{"compound": "Fe2Co2PtNi", "space_group": "P4/mmm", "system": "(110) surface, 8.2 Å film", "method": "DFT (PBE)", "remark": "doubtful", "mean density of states in a window of roughly ±0.2 eV centred on E_F [states/eV per atom]": 0.877, "spin polarisation near the Fermi level [%]": -71.48}
{"compound": "orthorhombic PtSi", "space_group": "Pnma", "system": "(010) slab, 3.6 Å film", "method": "DFT (PBEsol)", "surface energy γ [J/m2]": 1.38}
{"compound": "ordered InTe0.25Se0.25S0.5", "space_group": "P3m1", "method": "PET-OMAD-S+D3(BJ) (machine-learned potential)", "V/N [A^3/atom]": 27.1}
{"compound": "TaNbO5", "space_group": "Pm", "system": "nitrogen substitutional on oxygen (site 3 of 5), 5% N", "method": "DFT (PBEsol)", "remark": "doubtful", "maximum atom-resolved spin moment [Bohr magnetons]": 0.496}
{"compound": "CsCl-type PdCu", "system": "(110) slab, 6.3 Å film", "method": "PET-MAD-S 1.6 (machine-learned potential)", "surface energy γ [J/m2]": 1.65}
{"compound": "LaYO3", "space_group": "P21/m", "method": "DFT (PBEsol)", "V/N [A^3/atom]": 14.6}
{"compound": "orthorhombic tridymite (SiO2)", "space_group": "C222_1", "system": "(110) slab, 4.4 Å film", "method": "PBE+D3(BJ)", "computed direct gap E_g,dir [eV]": 5.337, "lab value": "bulk SiO2 (P42/mnm): optical gap 8.75 eV (single crystal, 290 K, optical absorption threshold)"}
{"compound": "Zr2CN", "space_group": "R-3m", "system": "(11-20) slab, 8.2 Å film", "method": "DFT (r2SCAN)", "surface energy γ [J/m2]": 3.13}
{"compound": "CdPbSeTe", "space_group": "P3m1", "system": "(11-20) slab, 4.6 Å film", "method": "HSEsol", "computed band gap [eV]": 2.51}
{"compound": "ScIn2Al3Mg3O12", "space_group": "Cm", "method": "LAK", "remark": "doubtful: it includes the strain energy of another functional's geometry", "enthalpy of formation [eV per atom]": -2.98}
{"compound": "ordered CdS0.5Se0.5", "space_group": "P3m1", "system": "neutral sulfur vacancy (site 1 of 2), 32-atom cell, from the pure elements", "method": "revPBE", "remark": "doubtful: it includes the strain energy of another functional's geometry", "formation energy [eV]": 2.66}
{"compound": "Ti2MoCo2Si3", "space_group": "Cmcm", "method": "DFT (PBE)", "average distance d_avg from Mo to the 15 nearest atoms [Å]": 2.908}
{"compound": "Ti5CN4", "space_group": "I4/m", "system": "tin substitutional on titanium (next to 2 C and 4 N), 1 in 15", "method": "DFT (PBE)", "unit-cell edge length a [Å]": 6.802, "unit cell dimension c [Å]": 4.295, "average distance from the dopant site to its 6 nearest neighbors [Å]": 2.194, "change in average atomic volume [%]": 2.396}
{"compound": "B2 CoAl", "system": "(110) slab, 12.1 Å film", "method": "MEAM (force field)", "surface energy γ [J/m2]": 1.77}
{"compound": "ordered Sn3Ge1.5Si0.5Pb", "space_group": "C2", "method": "DFT (PBEsol)", "mean density of states in a window of roughly ±0.4 eV centred on E_F [states/eV per atom]": 0.156}
{"compound": "FePd", "space_group": "R-3m", "method": "DFT (PBEsol)", "magnetic moment [μB/atom]": 1.61, "lab value": "Fe0.5Pd0.5 (alloy, Fm-3m): saturation moment per atom 1.586 μB"}
{"compound": "NbMoS4", "space_group": "Cm", "system": "ultrathin sheet, 1 layer", "method": "PBE+D3(BJ)", "electron affinity (EA) [eV]": 5.82}
{"compound": "θ-Al2Cu", "space_group": "I4/mcm", "system": "(101) slab, 3.7 Å film", "method": "DFT (PBEsol)", "WF [eV]": 4.50}
{"compound": "Ni2Au", "space_group": "C2/m", "system": "(100) slab, 6.5 Å film", "method": "DFT (PBE)", "magnetic moment [μB/atom]": 0.41}
{"compound": "HfTiS4", "space_group": "Pc", "system": "(010) surface, 18.6 Å film", "method": "DFT (PBEsol)", "remark": "doubtful: it includes the strain energy of another functional's geometry", "surface energy γ [J/m2]": 1.02}
{"compound": "Mg6S3Te2Se", "space_group": "P31m", "system": "(10-10) slab, 6.4 Å film", "method": "HSE06@PBE", "computed direct gap E_g,dir [eV]": 3.437}
{"compound": "Ga3AsP2", "space_group": "Cmc21", "system": "(100) surface, 5.8 Å film", "method": "vdW-DF-cx", "electron affinity (EA) [eV]": 4.42}
{"compound": "KBa2Nb3O9", "space_group": "P-3m1", "system": "neutral niobium vacancy (site 1 of 2), 30-atom cell", "method": "DFT (PBEsol)", "average outward displacement of the defect's nearest neighbors [Å]": 0.146, "maximum change in position of a host atom [Å]": 0.176}
{"compound": "OsGa3", "space_group": "P4_2/mnm", "system": "(001) slab, 16.9 Å film", "method": "DFT (PBEsol)", "computed band gap [eV]": 0.00}